Calculated properties

rock-salt yttrium monoselenide in Fm-3m, at 0.5 GPa | DFT-PBEsol | mean atomic volume 22.9 Å³ per atom [experimental value: YSe (Fm-3m) at ambient pressure: volume = 23.76 Å³/atom (diffraction)]
GaAl6PAs6 in Cm | AM05 | mean atomic volume 22.9 Å³ per atom
Nb3AlN4 in Pm-3m | DFT-PBE | mean atomic volume 10.5 Å³ per atom
MgZnAsCl in P3m1 | PET-MAD-S 1.6 (machine-learned potential) (remark: doubtful: the cell's symmetry or starting geometry may have kept it from a lower structure) | mean atomic volume 26.0 Å³ per atom
Ir2Co3Ni in C2/m, +1.2% uniaxial strain along [001] | SevenNet-0 (machine-learned potential) | mean atomic volume 12.2 Å³ per atom
RuAg in Cmmm, at 9 GPa | MACE-MPA-0 (machine-learned potential) | mean atomic volume 15.1 Å³ per atom
In6N5As in Cm | PET-MAD-S 1.6 (machine-learned potential) | mean atomic volume 17.3 Å³ per atom
In6CrO12 in R-3 | DFT-PBEsol | mean atomic volume 11.9 Å³ per atom
BaCaSn2O6 in P4/mmm | DFT-PBEsol | mean atomic volume 13.6 Å³ per atom
graphite (C) in P63/mmc | rev-vdW-DF2 | mean atomic volume 8.7 Å³ per atom [experimental value: volume = 8.82 Å³/atom (diffraction)]
ordered Ge0.875Si0.125C in P3m1 | optB88-vdW | mean atomic volume 13.3 Å³ per atom
ordered Ba0.5Sr0.5TiO3 in Cm, +1.5% biaxial strain in the (001) plane | rigid-ion Morse (force field) (remark: doubtful) | mean atomic volume 12.6 Å³ per atom
TeSe5 in C2, at 4.5 GPa | PET-OMAD-S+D3(BJ) (machine-learned potential) | mean atomic volume 21.7 Å³ per atom
Ni6BSi2 in P-62m, +1.6% biaxial strain in the (10-10) plane | PET-OMAD-S (machine-learned potential) | mean atomic volume 10.1 Å³ per atom [experimental value: unstrained Ni6BSi2 (P-62m): volume = 10.38 Å³/atom (diffraction)]
ordered ZnS0.4Se0.4Te0.2 in I-4m2, +2% uniaxial strain along [001] | DFT (LDA) | mean atomic volume 21.7 Å³ per atom
pyrochlore bismuth pyrostannate | LAK | mean atomic volume 13.9 Å³ per atom